Computed values

CaMnSn (space group P4/nmm) by PBEsol (remark: not the ground state) -> volume 24 Å³ per atom; vs experiment: volume = 25.13 Å³/atom (diffraction)